| formula | space group | case | functional | remark | result | experiment |
|---|---|---|---|---|---|---|
| Ca3OSi | Imma | uniaxial [100] strain of +2% | HSE06 | - | calculated band gap 0.55 eV | unstrained Ca3OSi (Imma): band gap 0.87 eV (powder, diffuse reflectance) |
| AlCs2H6Li | Fm-3m | same cell size and shape as Rb2LiAlH6 | DSH | - | calculated smallest direct gap 5.040 eV; median energy of the optical transitions 9.397 eV | - |
| ZrPd5Ga | P4/mmm | - | HSE06 | - | elastic constant C33 217.2 GPa; elastic constant C44 78.80 GPa; Poisson's ratio (Hill average) 0.325; longitudinal speed of sound in a polycrystal 4.934 km/s; transverse speed of sound in a polycrystal 2.511 km/s; elastic Debye temperature 332.1 K | - |
| Cu2NiTi | P4/nmm | - | PBEsol | - | density of states within about 0.2 eV of the Fermi level 0.506 states/eV per atom | - |
| Be2GeSiAs4 | P1 | - | HSE06 | - | calculated band gap 0.70 eV | - |
| CuSiO3 | Pmma | -0.8% biaxial strain in the (001) plane | HSE06+D3(BJ) | not the ground state | net magnetic moment 0.20 μB/atom | - |
| Te8Ti5 | C2/m | - | r²SCAN | - | formation energy -0.85 eV/atom | - |
| ThMn12-type Be12Ti | - | - | PBEsol | - | formation energy -0.15 eV/atom | - |